Relaxed structures from a DFT study of Fe on Zr's site in PbZrO3 (Pbam)

They can include metastable forms and reference structures, such as a clean host or a free molecule. Learned potentials proposed many of the starting structures, and made any amorphous part.

A periodic cell (FeO96Pb32Zr31, atomic moments summing to 3.9 μB), relaxed in r2SCAN with forces of up to 0.11 eV/Å left:
160
Lattice="0 11.8259 -8.2202 0 -11.8259 -8.2202 -11.8314 0 -8.2202" pbc="T T T"
O -8.845 -0.036 -22.411
O -11.789 0.092 -22.247
O -10.292 4.163 -20.664
Pb -10.673 1.545 -20.587
O -10.526 -1.852 -20.545
O -11.812 0.011 -18.87
O -5.908 -0.002 -18.859
O -11.828 5.922 -18.672
O -8.837 -0.036 -18.634
Zr -10.408 -7.384 -18.47
Zr -10.29 -1.466 -18.479
Zr -7.449 1.466 -18.503
Zr -10.411 4.447 -18.509
O -11.654 2.824 -18.272
O -8.711 3.088 -18.335
O -11.633 -9.022 -18.244
O -9.093 -3.12 -18.236
O -6.129 -2.819 -18.241
O -5.731 2.815 -18.221
Pb -7.147 -1.519 -16.456
Pb -4.721 1.526 -16.453
Pb -7.677 4.397 -16.452
Pb -10.095 7.447 -16.452
Pb -10.593 -10.129 -16.352
O -7.719 -4.792 -16.421
Pb -10.102 -4.446 -16.38
O -10.658 -1.13 -16.429
O -4.768 -1.144 -16.421
O -7.108 1.14 -16.433
Pb -10.628 1.529 -16.443
O -10.09 4.722 -16.448
O -7.711 7.026 -16.435
Pb -7.727 -7.441 -16.318
O -10.151 -7.183 -16.292
O -11.519 -8.785 -14.559
O -9.073 -3.119 -14.637
O -3.145 -3.075 -14.639
O -6.096 -2.88 -14.627
O -0.209 -2.803 -14.617
O -11.626 2.791 -14.598
O -5.696 2.776 -14.617
O -8.667 3.114 -14.592
O -9.072 8.726 -14.62
O -8.618 -8.754 -14.524
O -2.685 3.162 -14.525
Zr -4.513 -7.378 -14.382
Fe -10.425 -7.332 -14.361
Zr -7.347 -4.424 -14.38
Zr -10.302 -1.477 -14.361
Zr -4.4 -1.483 -14.367
Zr -1.581 1.42 -14.355
Zr -7.459 1.46 -14.371
Zr -10.423 4.445 -14.364
Zr -4.501 4.442 -14.364
Zr -7.355 7.368 -14.376
Zr -10.293 10.366 -14.383
O -6.041 -6.009 -14.248
O -8.887 0 -14.216
O -2.994 0.029 -14.226
O -5.964 5.867 -14.243
O -9.089 -6 -14.126
O -3.006 -5.889 -13.999
O -5.952 -0.033 -13.974
O -8.9 5.904 -13.999
O -2.997 5.934 -13.991
Pb -7.802 -7.492 -12.485
Pb -1.623 4.466 -12.524
O -7.625 -4.18 -12.352
Pb -4.746 -10.353 -12.345
O -7.194 -9.989 -12.323
O -4.306 -7.752 -12.324
Pb -1.831 -7.414 -12.321
Pb -10.114 -4.551 -12.347
Pb -4.121 -4.452 -12.281
O -1.646 -4.069 -12.318
O -10.527 -1.866 -12.319
O -4.582 -1.851 -12.322
Pb -1.131 -1.506 -12.26
Pb -7.087 -1.441 -12.257
Pb -10.681 1.471 -12.31
Pb -4.786 1.5 -12.311
O -7.241 1.859 -12.315
O -1.291 1.871 -12.331
O -10.236 4.085 -12.293
O -4.379 4.075 -12.321
Pb -7.705 4.455 -12.332
Pb -10.034 7.388 -12.3
Pb -4.113 7.356 -12.305
O -7.578 7.707 -12.311
O -4.566 9.979 -12.313
Pb -7.062 10.341 -12.311
O -2.97 -5.909 -10.655
O -5.925 -0.013 -10.656
O -8.924 -5.907 -10.62
O -8.893 5.887 -10.578
O -2.978 5.918 -10.624
O -8.849 -0.022 -10.459
O -5.908 -5.904 -10.375
O -0.013 -5.928 -10.373
O -2.933 -0.031 -10.422
O -5.918 5.912 -10.408
Zr -4.5 -7.383 -10.26
Zr -7.368 -4.48 -10.294
Zr -1.431 -4.458 -10.263
Zr -10.288 -1.462 -10.264
Zr -4.378 -1.47 -10.27
Zr -7.456 1.483 -10.251
Zr -1.532 1.471 -10.282
Zr -4.48 4.443 -10.293
Zr -7.346 7.359 -10.252
Zr -1.439 7.355 -10.27
Zr -4.379 10.359 -10.262
Zr -1.53 -10.355 -10.25
O -2.756 -8.721 -10.062
O -6.142 -2.824 -10.074
O -9.066 -3.091 -9.999
O -3.178 -3.124 -10.026
O -0.233 -2.796 -10.049
O -5.731 2.802 -10.014
O -2.818 3.039 -9.973
O -8.727 3.063 -9.97
O -3.157 8.728 -10.005
O -0.21 9.005 -10.014
O -1.164 -10.546 -8.167
Pb -1.693 -7.437 -8.198
O -4.12 -7.091 -8.205
O -1.787 -4.802 -8.213
Pb -4.182 -4.403 -8.201
Pb -7.13 -1.555 -8.233
Pb -1.212 -1.519 -8.199
O -10.637 -1.157 -8.211
O -4.746 -1.177 -8.217
O -7.103 1.109 -8.211
O -1.169 1.147 -8.216
Pb -4.676 1.548 -8.236
Pb -1.77 4.361 -8.222
O -4.145 4.767 -8.204
O -1.779 7.048 -8.207
Pb -4.17 7.418 -8.224
Pb -1.189 10.273 -8.233
O -3.135 -3.097 -6.417
O -0.167 -2.856 -6.429
O -6.104 -2.847 -6.389
O -5.688 2.774 -6.404
O -2.757 3.099 -6.387
Zr -1.42 -4.454 -6.158
Zr -4.373 -1.482 -6.155
Zr -7.425 1.414 -6.164
Zr -1.436 7.377 -6.153
Zr -1.534 1.457 -6.149
O -0.078 -5.98 -5.962
O -2.965 -0.001 -6.024
O -0.025 5.899 -6.004
O -5.901 -0.033 -5.75
O -0.015 -0.025 -5.775
O -1.639 -4.08 -4.101
Pb -1.155 -1.477 -4.065
O -1.327 1.826 -4.093
O -0.013 -0.012 -2.417
O -2.947 -0.009 -2.145

A periodic cell (FeO96Pb32Zr31, charge +2), relaxed in r2SCAN with forces of up to 0.10 eV/Å left:
160
Lattice="0 11.8259 -8.2202 0 -11.8259 -8.2202 -11.8314 0 -8.2202" pbc="T T T"
O -8.862 -0.007 -22.394
O -11.764 0.126 -22.238
O -10.313 4.175 -20.678
Pb -10.721 1.559 -20.578
O -10.516 -1.867 -20.54
O -5.907 0.007 -18.875
O -11.759 0.059 -18.899
O -11.819 -5.905 -18.599
O -8.812 -0.061 -18.633
O -11.782 5.966 -18.647
Zr -10.402 -7.381 -18.469
Zr -10.288 -1.469 -18.474
Zr -7.445 1.465 -18.494
Zr -10.417 4.442 -18.51
O -11.666 2.839 -18.274
O -8.707 3.091 -18.342
O -11.621 -9.026 -18.216
O -9.123 -3.155 -18.245
O -6.149 -2.803 -18.25
O -5.725 2.815 -18.211
Pb -7.154 -1.509 -16.465
O -10.085 4.726 -16.453
Pb -10.589 -10.212 -16.408
O -7.715 -4.807 -16.416
Pb -10.103 -4.489 -16.381
O -10.655 -1.13 -16.43
O -4.772 -1.145 -16.424
O -7.113 1.135 -16.427
Pb -10.631 1.527 -16.442
Pb -4.723 1.521 -16.44
Pb -7.679 4.377 -16.434
O -7.705 7.021 -16.434
Pb -10.091 7.42 -16.428
Pb -7.74 -7.432 -16.328
O -10.129 -7.029 -16.279
O -11.377 -8.697 -14.623
O -9.087 -3.16 -14.632
O -3.147 -3.088 -14.63
O -6.095 -2.875 -14.631
O -0.205 -2.79 -14.612
O -11.625 2.779 -14.594
O -5.705 2.792 -14.597
O -8.676 3.098 -14.594
O -2.685 3.118 -14.565
O -9.056 8.737 -14.614
O -8.723 -8.676 -14.501
Zr -7.465 -10.367 -14.369
Zr -4.512 -7.382 -14.368
Fe -10.374 -7.297 -14.351
Zr -7.325 -4.418 -14.381
Zr -10.304 -1.498 -14.372
Zr -4.423 -1.509 -14.36
Zr -7.464 1.448 -14.359
Zr -1.618 1.37 -14.351
Zr -10.422 4.44 -14.364
Zr -4.483 4.432 -14.364
Zr -7.34 7.368 -14.374
Zr -10.289 10.365 -14.367
O -11.686 -6.036 -14.231
O -6.009 -5.987 -14.227
O -8.892 -0.02 -14.2
O -3.005 -0.008 -14.219
O -5.921 5.881 -14.219
O -9.051 -6.048 -14.08
O -2.986 -5.903 -13.998
O -5.952 -0.029 -13.964
O -8.871 5.883 -14.015
O -2.921 5.894 -14.008
Pb -4.753 -10.37 -12.351
Pb -7.802 -7.485 -12.424
Pb -1.751 4.417 -12.362
Pb -7.707 4.465 -12.364
O -7.209 -9.966 -12.32
O -4.286 -7.761 -12.313
Pb -1.815 -7.408 -12.325
Pb -10.058 -4.517 -12.305
Pb -4.119 -4.467 -12.286
O -7.627 -4.165 -12.347
O -1.635 -4.064 -12.316
O -10.53 -1.942 -12.318
O -4.587 -1.854 -12.309
Pb -10.673 1.463 -12.337
Pb -4.798 1.477 -12.294
O -7.266 1.841 -12.303
O -1.301 1.884 -12.34
O -10.231 4.082 -12.289
O -4.271 4.076 -12.316
Pb -10.028 7.403 -12.292
Pb -4.103 7.356 -12.281
O -7.575 7.699 -12.311
O -4.579 9.982 -12.317
Pb -7.074 10.347 -12.317
Pb -1.137 -1.55 -12.247
Pb -7.099 -1.436 -12.233
O -8.906 -5.918 -10.658
O -2.957 -5.91 -10.657
O -11.826 -0.014 -10.65
O -5.922 -0.009 -10.628
O -8.853 5.852 -10.575
O -2.937 5.895 -10.623
O -8.854 -0.037 -10.451
O -5.893 -5.907 -10.372
O -2.912 -0.056 -10.424
O -5.87 5.95 -10.436
Zr -1.525 -10.365 -10.255
Zr -4.488 -7.391 -10.255
Zr -7.347 -4.479 -10.276
Zr -1.43 -4.466 -10.256
Zr -10.292 -1.48 -10.255
Zr -4.376 -1.486 -10.258
Zr -1.538 1.456 -10.268
Zr -4.492 4.436 -10.269
Zr -7.341 7.357 -10.251
Zr -1.424 7.357 -10.26
Zr -4.386 10.357 -10.26
Zr -7.47 1.482 -10.244
O -6.147 -2.823 -10.061
O -0.261 -2.759 -10.073
O -2.733 -8.716 -10.021
O -9.095 -3.134 -10.026
O -3.174 -3.132 -10.001
O -5.744 2.814 -10.03
O -2.79 3.053 -10.004
O -3.174 8.708 -10.05
O -0.225 9.026 -9.997
O -8.764 3.035 -9.899
O -1.139 -10.565 -8.157
Pb -1.69 -7.479 -8.175
O -4.097 -7.079 -8.197
O -1.753 -4.825 -8.205
Pb -4.162 -4.422 -8.19
Pb -7.115 -1.544 -8.2
Pb -1.229 -1.549 -8.178
O -4.739 -1.175 -8.204
O -10.635 -1.125 -8.208
O -7.127 1.136 -8.193
O -1.165 1.135 -8.216
Pb -4.714 1.527 -8.199
Pb -1.763 4.356 -8.203
O -4.141 4.764 -8.204
O -1.778 7.064 -8.204
Pb -4.167 7.42 -8.221
Pb -1.207 10.264 -8.219
O -3.071 -3.113 -6.389
O -6.081 -2.856 -6.392
O -0.149 -2.891 -6.447
O -5.731 2.804 -6.4
O -2.768 3.077 -6.394
Zr -1.401 -4.481 -6.15
Zr -4.365 -1.499 -6.146
Zr -1.537 1.444 -6.143
Zr -1.43 7.374 -6.149
O -2.973 -0.004 -6.017
O -0.012 5.902 -6.012
O -0.016 -0.057 -5.755
O -5.925 -0.012 -5.777
O -1.57 -4.115 -4.106
Pb -1.161 -1.503 -4.053
O -1.33 1.824 -4.087
O -2.944 -0.01 -2.135

A periodic cell (FeO96Pb32Zr31, charge +4, atomic moments summing to 2 μB), relaxed in r2SCAN:
160
Lattice="0 11.8259 -8.2202 0 -11.8259 -8.2202 -11.8314 0 -8.2202" pbc="T T T"
O -9.192 0.341 -22.085
Pb -10.802 1.552 -20.911
O -10.252 3.667 -20.585
O -10.496 -1.896 -20.544
O -11.427 0.366 -19.125
O -5.829 0.044 -18.88
O -11.721 5.951 -18.725
O -11.761 -5.848 -18.594
O -8.636 -0.191 -18.583
Zr -10.247 -1.451 -18.515
Zr -7.432 1.479 -18.489
Zr -10.381 4.39 -18.456
O -9.136 -3.153 -18.253
O -6.18 -2.765 -18.297
O -11.687 -8.967 -18.22
O -5.757 2.851 -18.208
O -8.77 2.986 -18.174
O -11.792 2.968 -18.08
Pb -10.567 -10.236 -16.494
Pb -7.164 -1.457 -16.479
O -10.68 -1.118 -16.483
Pb -10.59 1.522 -16.452
Pb -4.704 1.527 -16.458
O -7.718 7.028 -16.455
Pb -7.641 -7.45 -16.399
O -7.725 -4.849 -16.414
Pb -10.105 -4.446 -16.392
O -4.752 -1.151 -16.442
O -7.067 1.111 -16.421
Pb -7.643 4.386 -16.411
O -10.058 4.795 -16.443
Pb -10.078 7.437 -16.41
O -10.167 -7.15 -16.205
O -9.038 -3.122 -14.676
O -3.081 -3.027 -14.675
O -11.384 -9.025 -14.577
O -8.703 -8.626 -14.558
O -6.034 -2.912 -14.626
O -0.154 -2.776 -14.594
O -11.633 2.791 -14.647
O -5.663 2.766 -14.601
O -8.642 3.139 -14.578
O -2.686 3.166 -14.578
O -8.97 8.856 -14.635
Zr -7.465 -10.351 -14.352
Fe -10.334 -7.436 -14.433
Zr -4.514 -7.353 -14.392
Zr -7.319 -4.387 -14.393
Zr -10.301 -1.504 -14.392
Zr -4.405 -1.496 -14.375
Zr -7.46 1.445 -14.37
Zr -1.643 1.435 -14.443
Zr -10.432 4.458 -14.385
Zr -4.481 4.46 -14.381
Zr -7.34 7.39 -14.374
Zr -10.317 10.34 -14.354
O -11.751 -6.362 -14.179
O -6.087 -6.044 -14.231
O -8.92 0.023 -14.239
O -3.05 0.069 -14.247
O -5.985 5.841 -14.238
O -9.148 -6.11 -13.957
O -3.006 -5.869 -14.029
O -5.964 -0.043 -13.963
O -0.032 0.082 -13.978
O -8.914 5.939 -14.029
O -2.924 5.901 -14.021
Pb -7.704 -7.406 -12.482
Pb -1.65 4.48 -12.485
Pb -1.823 -7.406 -12.362
O -7.624 -4.187 -12.368
Pb -10.666 1.414 -12.408
Pb -4.784 1.51 -12.401
O -1.255 1.951 -12.381
Pb -7.661 4.478 -12.437
Pb -4.745 -10.337 -12.347
O -7.2 -9.945 -12.305
O -4.291 -7.754 -12.339
Pb -10.103 -4.492 -12.273
O -1.631 -4.034 -12.327
O -10.49 -1.846 -12.337
O -4.519 -1.832 -12.315
Pb -1.199 -1.582 -12.266
O -7.229 1.866 -12.312
O -10.256 4.096 -12.313
O -4.35 4.078 -12.331
O -7.563 7.699 -12.309
O -4.593 9.979 -12.329
Pb -4.13 -4.425 -12.226
Pb -7.083 -1.425 -12.199
Pb -10.032 7.385 -12.25
Pb -4.119 7.369 -12.2
Pb -7.08 10.335 -12.173
O -8.869 -6.022 -10.732
O -2.907 -5.92 -10.665
O -11.776 0.019 -10.66
O -5.864 0.025 -10.609
O -8.844 5.843 -10.552
O -2.901 5.864 -10.612
O -8.776 -0.084 -10.486
O -5.849 -5.856 -10.408
O -2.718 -0.143 -10.431
O -5.838 5.984 -10.434
Zr -1.521 -10.338 -10.291
Zr -4.481 -7.388 -10.27
Zr -7.357 -4.487 -10.302
Zr -1.409 -4.442 -10.263
Zr -10.265 -1.469 -10.271
Zr -4.314 -1.429 -10.278
Zr -7.454 1.494 -10.252
Zr -1.488 1.531 -10.301
Zr -10.399 4.422 -10.327
Zr -4.478 4.435 -10.294
Zr -1.381 7.333 -10.28
Zr -4.355 10.372 -10.264
Zr -7.338 7.35 -10.243
O -2.787 -8.751 -10.07
O -9.124 -3.184 -10.08
O -6.146 -2.819 -10.095
O -0.304 -2.64 -10.134
O -3.18 8.668 -10.102
O -3.201 -3.16 -10.041
O -2.857 2.969 -9.98
O -0.217 9.043 -10.042
O -5.812 2.878 -9.944
O -8.792 3.025 -9.928
O -1.138 1.035 -8.266
O -1.174 -10.634 -8.206
Pb -1.682 -7.408 -8.231
O -4.113 -7.051 -8.222
O -1.728 -4.81 -8.222
Pb -4.222 -4.398 -8.247
Pb -7.069 -1.569 -8.245
Pb -1.248 -1.494 -8.185
O -4.707 -1.177 -8.23
O -10.593 -1.121 -8.198
O -7.221 1.129 -8.173
Pb -4.715 1.569 -8.206
Pb -1.746 4.366 -8.233
O -4.167 4.776 -8.215
O -1.732 7.083 -8.224
Pb -4.134 7.432 -8.226
Pb -1.199 10.274 -8.248
O -0.077 -2.952 -6.451
O -6.011 -2.917 -6.481
O -3.052 -3.067 -6.405
O -5.778 2.819 -6.407
O -2.785 3.074 -6.439
Zr -1.496 -4.382 -6.179
Zr -1.543 1.444 -6.189
Zr -1.436 7.386 -6.159
Zr -4.406 -1.473 -6.143
O -3.018 0.029 -6.044
O -0.047 5.887 -6.017
O -0.036 -0.065 -5.798
O -6.029 -0.048 -5.827
O -1.547 -4.147 -4.12
O -1.332 1.814 -4.137
Pb -1.152 -1.46 -4.017
O -2.865 -0.071 -2.189

A periodic cell (FeO96Pb32Zr31, charge -4, atomic moments summing to 3.8 μB), relaxed in r2SCAN:
160
Lattice="0 11.8259 -8.2202 0 -11.8259 -8.2202 -11.8314 0 -8.2202" pbc="T T T"
O -8.916 -0.012 -22.453
Pb -10.628 1.69 -20.834
O -10.579 -1.832 -20.563
O -10.341 4.129 -20.534
O -5.896 0.017 -18.842
O -11.822 -5.88 -18.741
O -8.828 -0.067 -18.615
Zr -10.433 -7.373 -18.505
Zr -7.378 -4.454 -18.465
Zr -10.31 -1.461 -18.497
Zr -7.497 1.475 -18.501
Zr -10.438 4.476 -18.494
O -9.078 -3.087 -18.44
O -6.125 -2.796 -18.294
O -5.802 2.839 -18.236
O -11.718 2.871 -18.156
O -8.809 3 -18.194
Pb -7.144 -1.526 -16.474
Pb -4.751 1.546 -16.464
Pb -10.635 1.58 -16.462
Pb -7.701 4.425 -16.493
Pb -10.105 7.453 -16.465
Pb -10.593 -10.202 -16.387
O -10.254 -7.031 -16.444
O -7.699 -4.613 -16.429
O -10.627 -1.185 -16.437
O -4.766 -1.12 -16.432
O -7.101 1.099 -16.428
O -1.237 1.168 -16.441
O -10.074 4.792 -16.414
O -7.704 7.044 -16.431
Pb -10.204 -4.484 -16.26
Pb -7.947 -7.399 -16.19
O -11.666 2.846 -14.678
O -11.612 -9.136 -14.559
O -3.167 -3.091 -14.63
O -6.15 -2.738 -14.615
O -5.737 2.784 -14.643
O -8.695 3.095 -14.631
O -9.063 8.747 -14.632
O -8.68 -8.85 -14.539
O -9.135 -3.121 -14.484
Zr -4.523 -7.383 -14.383
Zr -7.323 -4.426 -14.373
Zr -4.412 -1.497 -14.373
Zr -10.335 -1.438 -14.389
Zr -1.579 1.411 -14.403
Zr -7.472 1.476 -14.372
O -2.768 3.122 -14.441
Zr -4.528 4.447 -14.377
Zr -10.427 4.469 -14.364
Zr -7.369 7.387 -14.38
Zr -10.329 10.349 -14.387
Fe -10.914 -7.179 -14.347
O -5.853 -5.834 -14.268
O -11.392 -5.235 -14.28
O -8.872 -0.013 -14.222
O -3.023 0.009 -14.203
O -6.028 5.846 -14.238
O -8.767 -5.919 -14.118
O -2.971 -5.921 -13.98
O -0.082 -0.062 -14.046
O -11.807 0.049 -13.982
O -8.904 5.918 -13.988
O -3.115 6.028 -14.015
O -5.931 0.019 -13.947
Pb -1.509 4.417 -12.711
Pb -7.962 -7.44 -12.572
Pb -10.092 -4.406 -12.499
Pb -7.667 4.507 -12.358
Pb -4.766 -10.28 -12.263
O -7.251 -10.06 -12.314
O -4.372 -7.704 -12.34
Pb -1.852 -7.412 -12.289
Pb -4.18 -4.513 -12.317
O -7.46 -4.084 -12.321
O -1.645 -4.053 -12.326
O -10.551 -1.866 -12.323
O -4.61 -1.855 -12.315
Pb -7.09 -1.451 -12.306
Pb -1.161 -1.429 -12.271
Pb -10.681 1.485 -12.266
Pb -4.792 1.49 -12.332
O -1.273 1.837 -12.339
O -7.259 1.868 -12.312
O -10.226 4.056 -12.333
O -4.581 4.13 -12.317
Pb -4.193 7.285 -12.265
O -7.515 7.721 -12.332
O -4.572 9.97 -12.321
Pb -10.055 7.427 -12.233
Pb -7.055 10.333 -12.237
O -2.984 -5.91 -10.682
O -5.927 0.001 -10.658
O -8.834 -5.978 -10.553
O -0.05 -0.035 -10.581
O -8.883 5.895 -10.645
O -3.079 6.008 -10.544
O -5.848 -5.84 -10.375
O -8.873 -0.004 -10.446
O -2.967 0.006 -10.439
O -5.941 5.922 -10.393
O -0.016 5.936 -10.357
Zr -1.56 -10.32 -10.261
O -2.926 -8.855 -10.272
Zr -7.359 -4.484 -10.301
Zr -1.44 -4.458 -10.288
Zr -10.303 -1.461 -10.273
Zr -4.39 -1.465 -10.27
Zr -1.52 1.493 -10.3
Zr -4.495 4.434 -10.303
Zr -1.449 7.366 -10.273
Zr -4.361 10.366 -10.27
Zr -4.48 -7.385 -10.22
Zr -7.471 1.508 -10.246
O -11.638 2.781 -10.086
O -3.159 -3.103 -9.991
O -9.028 -3.046 -9.971
O -6.108 -2.823 -9.997
O -0.213 -2.839 -10.046
O -5.76 2.809 -9.981
O -3.116 8.779 -9.983
O -0.191 8.985 -9.986
O -2.885 3.003 -9.915
O -8.764 3.056 -9.946
Pb -1.26 -1.493 -8.258
Pb -4.677 1.564 -8.255
Pb -4.177 7.359 -8.266
O -4.213 -7.116 -8.198
O -1.724 -4.816 -8.214
Pb -4.193 -4.404 -8.204
Pb -7.139 -1.573 -8.248
O -10.66 -1.122 -8.224
O -4.73 -1.121 -8.22
O -7.116 1.09 -8.218
O -1.204 1.123 -8.212
Pb -1.761 4.361 -8.24
O -4.157 4.792 -8.2
O -1.804 7.037 -8.203
Pb -1.217 10.267 -8.23
Pb -1.381 -7.318 -7.857
O -3.108 -3.037 -6.497
O -0.179 8.956 -6.467
O -6.059 -2.876 -6.442
O -0.311 -2.664 -6.394
O -5.738 2.805 -6.399
O -2.789 3.091 -6.397
Zr -1.46 -4.402 -6.152
Zr -4.384 -1.464 -6.158
Zr -7.422 1.391 -6.17
Zr -1.533 1.478 -6.163
Zr -1.45 7.374 -6.145
O -2.93 -0.016 -6.002
O -0.038 5.902 -6
O -5.907 -0.045 -5.763
O -1.635 -4.122 -4.102
Pb -1.18 -1.423 -4.13
O -1.296 1.828 -4.122
O -0.022 -0.02 -2.452
O -2.925 -0.036 -2.226

A periodic cell (FeO96Pb32Zr31, charge -3, atomic moments summing to 3.2 μB), relaxed in r2SCAN:
160
Lattice="0 11.8259 -8.2202 0 -11.8259 -8.2202 -11.8314 0 -8.2202" pbc="T T T"
O -8.906 -0.025 -22.452
Pb -10.623 1.619 -20.784
O -10.55 -1.853 -20.554
O -10.337 4.098 -20.525
O -5.887 0.006 -18.859
O -11.822 -5.888 -18.684
O -8.809 -0.076 -18.611
Zr -10.433 -7.384 -18.492
Zr -10.291 -1.471 -18.482
Zr -7.474 1.468 -18.499
Zr -10.422 4.458 -18.495
O -9.09 -3.12 -18.434
O -6.134 -2.79 -18.299
O -11.684 -8.994 -18.235
O -5.771 2.83 -18.222
O -11.716 2.867 -18.153
O -8.779 3.007 -18.189
Pb -7.141 -1.531 -16.465
Pb -4.73 1.531 -16.452
Pb -7.695 4.397 -16.459
Pb -10.081 7.434 -16.462
Pb -10.574 -10.226 -16.408
O -10.207 -7.053 -16.445
O -7.673 -4.624 -16.426
O -10.637 -1.164 -16.431
O -4.756 -1.142 -16.435
O -7.087 1.095 -16.426
O -1.22 1.156 -16.431
Pb -10.613 1.575 -16.45
O -10.062 4.782 -16.412
O -7.696 7.037 -16.428
Pb -7.921 -7.429 -16.228
Pb -10.181 -4.595 -16.2
O -8.635 -8.847 -14.555
O -3.166 -3.11 -14.616
O -6.147 -2.733 -14.603
O -11.646 2.827 -14.648
O -5.719 2.81 -14.648
O -8.693 3.066 -14.647
O -9.062 8.725 -14.625
O -11.567 -9.209 -14.547
O -9.126 -3.123 -14.484
O -2.732 3.102 -14.52
Zr -4.508 -7.396 -14.379
Fe -11.107 -7.324 -14.38
Zr -7.299 -4.431 -14.368
Zr -10.316 -1.458 -14.374
Zr -4.398 -1.496 -14.371
Zr -1.555 1.396 -14.401
Zr -7.452 1.465 -14.372
Zr -4.486 4.442 -14.365
Zr -10.411 4.459 -14.361
Zr -7.347 7.373 -14.377
Zr -10.319 10.331 -14.384
O -11.579 -5.45 -14.265
O -5.897 5.92 -14.26
O -5.856 -5.866 -14.249
O -8.865 -0.011 -14.214
O -3.001 -0.006 -14.197
O -8.806 -5.858 -14.124
O -2.955 -5.934 -13.983
O -0.061 -0.073 -14.01
O -11.802 0.043 -13.969
O -5.907 0.022 -13.958
O -8.84 5.871 -14.011
O -2.916 5.902 -14.041
Pb -8 -7.477 -12.634
Pb -1.525 4.361 -12.602
Pb -10.092 -4.512 -12.522
Pb -4.772 -10.335 -12.311
O -7.247 -10.058 -12.315
O -4.304 -7.738 -12.319
Pb -1.828 -7.396 -12.315
Pb -4.144 -4.485 -12.317
O -7.457 -4.083 -12.319
O -1.632 -4.074 -12.325
O -4.601 -1.861 -12.314
O -10.545 -1.844 -12.312
Pb -7.085 -1.478 -12.31
Pb -1.151 -1.455 -12.259
Pb -10.666 1.455 -12.305
Pb -4.777 1.471 -12.322
O -7.252 1.859 -12.315
O -1.289 1.858 -12.33
O -10.186 4.051 -12.325
O -4.453 4.117 -12.323
Pb -7.695 4.489 -12.325
Pb -4.144 7.312 -12.262
O -7.514 7.711 -12.332
O -4.573 9.94 -12.322
Pb -10.027 7.449 -12.219
Pb -7.067 10.301 -12.235
O -2.957 -5.916 -10.665
O -11.827 0.006 -10.65
O -5.91 0.002 -10.661
O -8.871 -5.942 -10.574
O -0.021 -0.025 -10.6
O -8.859 5.875 -10.635
O -3.036 5.979 -10.539
O -8.856 -0.021 -10.444
O -2.947 -0.015 -10.427
O -5.907 5.934 -10.416
O -0.02 5.915 -10.391
Zr -1.549 -10.34 -10.261
O -5.835 -5.849 -10.341
Zr -7.363 -4.496 -10.306
Zr -1.43 -4.445 -10.276
Zr -10.287 -1.476 -10.273
Zr -4.389 -1.468 -10.265
Zr -7.461 1.489 -10.253
Zr -1.512 1.477 -10.287
Zr -4.484 4.436 -10.297
Zr -1.435 7.36 -10.273
Zr -4.365 10.361 -10.273
Zr -4.487 -7.395 -10.25
Zr -7.364 7.362 -10.235
O -2.839 -8.791 -10.106
O -0.217 -2.814 -10.057
O -3.166 -3.115 -10.012
O -9.017 -3.05 -9.961
O -6.109 -2.827 -10.001
O -5.749 2.809 -10.006
O -8.757 3.04 -9.954
O -3.145 8.745 -10.01
O -0.203 9.006 -10.008
O -2.851 3.013 -9.937
Pb -4.23 -4.425 -8.254
Pb -7.148 -1.593 -8.254
Pb -1.23 -1.475 -8.264
Pb -4.675 1.56 -8.257
Pb -4.158 7.369 -8.259
O -4.133 -7.087 -8.206
O -1.744 -4.823 -8.216
O -10.66 -1.14 -8.217
O -4.728 -1.13 -8.217
O -7.091 1.087 -8.218
O -1.191 1.11 -8.205
Pb -1.749 4.356 -8.242
O -4.152 4.771 -8.196
O -1.784 7.055 -8.205
Pb -1.202 10.266 -8.225
Pb -1.627 -7.373 -8.101
O -3.163 -3.084 -6.471
O -6.092 -2.845 -6.437
O -0.275 -2.694 -6.388
O -5.703 2.777 -6.378
O -2.763 3.089 -6.397
O -0.179 8.962 -6.449
Zr -1.484 -4.352 -6.16
Zr -4.393 -1.47 -6.161
Zr -7.419 1.373 -6.172
Zr -1.53 1.465 -6.153
Zr -1.433 7.367 -6.148
O -2.935 -0.023 -6.002
O -0.02 5.893 -6.003
O -5.889 -0.037 -5.738
O -1.66 -4.083 -4.096
Pb -1.16 -1.43 -4.084
O -1.316 1.832 -4.105
O -2.932 -0.03 -2.216
